Simulation summary

We ran r²SCAN with independent particles and HSE06's gap, where absorption reaches 1 per μm on K3B6O10Cl (space group R3m) (on the r2SCAN structure) and found that its computed optical gap is 7.02 eV. As measured, HgCr2Se4 (Fd-3m) has an ordered moment of 3 μB (for Cr, 2 K, saturation magnetization per Cr ion). We ran r2SCAN on HgCr2Se4 (space group Fd-3m) and found that its spin moment of Cr is 2.94 μB. In the lab, LuVO4 (I41/amd) shows a band gap of 3.79 eV (normal-incidence reflectance maximum). When zircon-type lutetium vanadate is calculated with HSE06, the computed band gap is 4.59 eV. When tetragonal lanthanum oxide chloride (space group No. 129) is calculated with AM05, the computed band gap is 4.03 eV. As measured, EuS (Fm-3m) has a C11 of 131 GPa (cubic, 77 K) and a C12 of 11 GPa (cubic, 77 K). When rock-salt europium sulphide (space group No. 225) is calculated with revPBE+D3, the isotropic shear modulus is 42.7 GPa, the isotropic Young's modulus is 102 GPa, the isotropic Poisson's ratio is 0.196, the elastic constant C11 is 162 GPa, the elastic constant C12 is 2.8 GPa and the elastic constant C13 is 2.8 GPa. We ran r²SCAN+D4 on C15 LaRu2 (space group Fd-3m) and found that its spin moment of La is 0.03 μB and its spin moment of Ru is 0.18 μB. We ran PBE on scacchite (manganous chloride) and found that its volume is 26.7 Å³ per atom. In experiments on Ga4SnS7 (Pc), a = 7.269, b = 6.361, c = 12.408 Å (293 K, X-ray diffraction, on the paper's own axes). When monoclinic Ga4SnS7 (space group No. 7) is calculated with rVV10, the lattice constant a is 7.369 Å, the lattice constant b is 6.430 Å, the lattice constant c is 12.590 Å and the cell angle β is 106.78 degrees.